Calculated properties

Q: What does PBEsol give for LiBi<sub>2</sub>NbO<sub>6</sub> in Pm (+1% biaxial strain in the (010) plane)?
A: The average volume per atom is 16.2 Å3/atom.

Q: What does rigid-ion Morse (force field) give for ordered Sn<sub>0.5</sub>Si<sub>0.25</sub>Ge<sub>0.25</sub>O<sub>2</sub> in Pmmm?
A: The average volume per atom is 10.4 Å3/atom.

Task: estimate the PBEsol result for PbB<sub>2</sub>SiO<sub>6</sub> in R-3.
Answer: average volume per atom 10.4 Å3/atom

Q: What does PET-OMAD-S (machine-learned potential) give for Hf<sub>2</sub>ZrBC<sub>2</sub> in P3m1 (+2% uniaxial strain along [0001])?
A: The average volume per atom is 13.0 Å3/atom.

Task: estimate the SevenNet-0 (machine-learned potential) result for ordered Cd<sub>0.25</sub>Mg<sub>0.75</sub>S in Amm2.
Answer: average volume per atom 24.9 Å3/atom

Q: What does MACE-MPA-0 (machine-learned potential) give for La<sub>3</sub>LuO<sub>6</sub> in Pm?
A: The average volume per atom is 16.1 Å3/atom.

Q: What does r²SCAN+rVV10 give for GaBN<sub>2</sub> in Aem2?
A: The average volume per atom is 10.6 Å3/atom.

Q: What does GFN1-xTB (tight binding) give for ScB<sub>5</sub>P<sub>6</sub> in Amm2?
A: The average volume per atom is 15.4 Å3/atom.

Task: estimate the PBE result for Pt in Fm-3m (at 3 GPa).
Answer: average volume per atom 15.4 Å3/atom
In the lab, Pt (Fm-3m) at ambient pressure shows a volume of 15.08 Å³/atom (diffraction).

Q: What does PBEsol give for RbO<sub>3</sub>Cl in R3m?
A: The average volume per atom is 17.6 Å3/atom.
In the lab, RbO3Cl (R3m) shows a volume of 17.51 Å³/atom (diffraction).

Q: What does PET-OMat-S (machine-learned potential) give for GaBSb<sub>2</sub> in P3m1?
A: The average volume per atom is 23.8 Å3/atom.

Q: What does PBE give for ordered BaHfSe<sub>1.5</sub>Te<sub>1.5</sub> in P-6m2 (at 2 GPa)?
A: The average volume per atom is 30.6 Å3/atom.

Task: estimate the LDA result for Sb in Pm-3m.
Answer: average volume per atom 28.4 Å3/atom
When it is measured, the volume is 31.55 Å³/atom (diffraction).

Task: estimate the PBEsol result for Sr<sub>3</sub>HfMn<sub>2</sub>O<sub>9</sub> in P4mm (-0.75% biaxial strain in the (001) plane).
Answer: average volume per atom 11.9 Å3/atom

Task: estimate the PET-OMat-S (machine-learned potential) result for CoPt<sub>2</sub>Ni in P3m1 (-3% biaxial strain in the (0001) plane).
Answer: average volume per atom 13.1 Å3/atom

Q: What does AM05 give for BiSe in Fm-3m?
A: The average volume per atom is 27.9 Å3/atom.
In the lab, it shows a volume of 26.87 Å³/atom (diffraction).